Simulation summary

We ran DFT (PBE) on Co2ZrSi6 (No. 164) ((11-20) plane strained biaxially by +2%) and found that its lattice constant a is 3.728 Å, its lattice constant c is 11.47 Å, its density is 4.630 g/cm³, its mean distance to the nearest neighbour is 2.363 Å, its shortest distance from Zr to its first shell of neighbours is 2.776 Å and its longest distance from Zr to its first shell of neighbours is 3.093 Å.

We ran DFT (PBEsol) on PdNi3Ge2Si2 (No. 6) and found that its lattice constant a is 5.336 Å, its lattice constant b is 3.408 Å, its lattice constant c is 5.814 Å, its density is 7.601 g/cm³, its mean distance to the nearest neighbour is 2.325 Å and its β of the conventional cell is 90.44 °.

When MoSSe (No. 187) (P-6m2-type order, 30% pairs of dissimilar atoms) is calculated with r2SCAN+D3(BJ), the lattice constant a is 3.233 Å, the lattice constant c is 25.33 Å, the density is 5.995 g/cm³ and the mean distance to the nearest neighbour is 2.464 Å.

When Zr3Mo2CrN6 (P3m1) is calculated with DFT (PBEsol) (remark: not the ground state), the lattice constant a is 2.969 Å, the lattice constant c is 16.82 Å, the density is 7.782 g/cm³ and the mean distance to the nearest neighbour is 2.185 Å.

When AgCu2Sb (F-43m) (at 6 GPa) is calculated with r2SCAN meta-GGA, the lattice constant a is 6.316 Å, the density is 9.406 g/cm³, the mean distance to the nearest neighbour is 2.735 Å, the shortest distance from Ag to its first shell of neighbours is 2.735 Å, the longest distance from Ag to its first shell of neighbours is 2.735 Å and the change in volume is -5.161 %.

When Sr3Ge2As4 (No. 14) ((001) plane strained biaxially by -2%) is calculated with DFT (PBEsol), the lattice constant a is 7.441 Å, the lattice constant b is 18.05 Å, the lattice constant c is 7.536 Å, the density is 4.976 g/cm³, the mean distance to the nearest neighbour is 2.654 Å and the shortest distance from Sr to its first shell of neighbours is 3.077 Å. Experiment gives Sr3Ge2As4 (P21/c) a = 7.625, b = 18.514, c = 7.47 Å (diffraction structure determination, on the paper's own axes).

When Rb4TiPtBr12 (No. 164) is calculated with DFT (PBEsol), the lattice constant a is 7.259 Å, the lattice constant c is 12.65 Å, the density is 4.441 g/cm³, the mean distance to the nearest neighbour is 2.722 Å, the shortest distance from Br to its first shell of neighbours is 2.473 Å and the longest distance from Br to its first shell of neighbours is 2.502 Å.

We ran DFT (PBE) on ordered Ga0.5Al0.5N (No. 156) and found that its lattice constant a is 3.173 Å, its lattice constant c is 5.146 Å, its density is 4.615 g/cm³, its mean distance to the nearest neighbour is 1.923 Å, its shortest distance from N to its first shell of neighbours is 1.909 Å and its longest distance from N to its first shell of neighbours is 1.985 Å.

When Sm8FeCd3 (No. 186) is calculated with DFT (PBE), the lattice constant a is 10.50 Å and the lattice constant c is 7.182 Å.

When TiNiSi (No. 216) (+0.8% [111] uniaxial strain) is calculated with DFT (PBE), the lattice constant a is 5.583 Å, the density is 5.140 g/cm³, the mean distance to the nearest neighbour is 2.413 Å, the shortest distance from Si to its first shell of neighbours is 2.413 Å, the longest distance from Si to its first shell of neighbours is 2.431 Å and the mean transverse strain is -0.184 %.

When PbBi2TiO6 (No. 25) is calculated with r2SCAN meta-GGA, the lattice constant a is 3.650 Å, the lattice constant b is 7.752 Å, the lattice constant c is 6.055 Å, the density is 7.454 g/cm³ and the mean distance to the nearest neighbour is 2.070 Å.

When Cs2Pb2Cl3Br3 (P-4m2) is calculated with DFT (PBE), the lattice constant a is 5.878 Å, the lattice constant c is 11.73 Å, the density is 4.204 g/cm³, the mean distance to the nearest neighbour is 3.152 Å, the shortest distance from Cl to its first shell of neighbours is 2.843 Å and the longest distance from Cl to its first shell of neighbours is 2.939 Å.